Calculated properties

r2SCAN+D4, averaged at 300 K run on CuHS (space group Pmn21) finished: average hole effective mass = 0.56 m0
r2SCAN, of the electrons alone run on KTlTe2 (space group I4/mcm) finished: double refraction = 0.767, RI = 3.191
DFT-r2SCAN run on Ca2Bi (space group I4/mmm) finished: magnetic moment per atom = 0.00 μB per atom
DFT-PBEsol run on rocksalt ThSe finished: ratio of the resistivity along the least conductive direction to that along the most conductive = 1.00, phonon-limited electrical resistivity at 300 K in the lowest-resistivity direction = 12.51 micro-ohm cm, ρ(300 K) for 8 nm × 8 nm wire = 22.6 micro-ohm cm, Drude relaxation time at 300 K = 12.6 fs, PBEsol plasma energy = 5.56 eV, phonon contribution to the electrical resistivity at 77 K (Ziman formula) = 2.73 micro-ohm cm
DFT-r2SCAN run on NiGeS (space group Pca21) (remark: without LO-TO splitting) finished: highest phonon wavenumber at q = 0 (without LO–TO splitting) = 380 cm⁻¹
a fit to the RPA's screening (on r2SCAN's bands) run on KCd4P3 (space group R-3m) finished: screening wave vector = 1.21 Å⁻¹
DFT-r2SCAN run on BaZn8S9 (space group P-4m2) finished: magnetic moment per atom = 0.00 μB per atom
r2SCAN+rVV10 run on InTe (space group C2/m) finished: D_calc = 5.68 g cm⁻³, ΔE vs. competing phases = 6 meV/atom, cohesion energy = 3.01 eV per atom; vs experiment: InTe (tetragonal, I4/mcm): density 6.29 g/cm³
DFT-r2SCAN run on MgCd2TeO6 (space group P21/c) finished: D_calc = 6.83 g cm⁻³, ΔE vs. competing phases = -4 meV/atom, cohesion energy = 3.98 eV per atom
DFT-r2SCAN run on BiSbS2I2 (space group Pmn21) finished: formation energy per atom = -0.43 eV per atom
DFT-r2SCAN run on Na3Sb(AsF6)2F6 (space group R-3) finished: average volume per atom = 13.8 Å^3/atom
a calculation of effective masses (r2SCAN on HSE06's structure, without spin-orbit coupling) run on Tl2GeF6 (space group P-3m1) finished: average hole effective mass = 2.18 m0, electron density-of-states effective mass = 0.93 m0, lightest principal electron mass = 0.55 m0, electron effective mass in the heaviest direction = 0.72 m0, energy separation to the next conduction band at the CBM = 1.73 eV, hole density-of-states effective mass = 11.02 m0
DFT-r2SCAN run on Zn2SbI (space group Pna21) finished: D_calc = 5.07 g cm⁻³, ΔE vs. competing phases = 24 meV/atom, cohesion energy = 1.96 eV per atom
r2SCAN+rVV10 run on Ga2BiAs (space group P-4m2) (remark: only rough, in a semimetal) finished: plasma frequency anisotropy ωp,mid/ωp,max along the principal axes = 1
DFT (LDA) run on Li3P (space group P63/mmc) finished: average volume per atom = 13.7 Å^3/atom; vs experiment: volume 14.63 Å³/atom (167 K, diffraction)
r2SCAN+rVV10 run on Cs3SbS3 (space group P213) finished: formation energy per atom = -1.19 eV per atom
DFT-r2SCAN run on LiTmO2 (space group I41/amd) finished: static dielectric constant κ = 20.6
r2SCAN+rVV10 run on CsAg2PS4 (space group C2) finished: magnetic moment per atom = 0.00 μB per atom
r2SCAN+rVV10 run on Ba2AlH7 (space group C2/c) finished: average volume per atom = 13.8 Å^3/atom; vs experiment: volume 14.09 Å³/atom (diffraction)
DFT-r2SCAN run on ordered Ba0.5Sr0.5 (space group Pm-3m) finished: average volume per atom = 60.6 Å^3/atom
DFT-HSE06 run on Ag2WS4 (space group I-42m) finished: calculated lowest direct bandgap = 2.48 eV
DFT-r2SCAN run on SnF2 (space group I4mm) finished: D_calc = 4.59 g cm⁻³, cohesion energy = 3.97 eV per atom; vs experiment: SnF2 (C2/c): cohesive energy 3.81 eV per atom (heats of formation); SnF2 (monoclinic, C2/c): density 4.85 g/cm³
isotropic Eliashberg theory in PBEsol run on AgCu2AsTe4 (space group I-42m) finished: isotropic Eliashberg Tc = 0.0 K
DFT-r2SCAN run on ZnAu2O4 (space group Fddd) finished: D_calc = 9.08 g cm⁻³, ΔE vs. competing phases = 74 meV/atom, cohesion energy = 3.31 eV per atom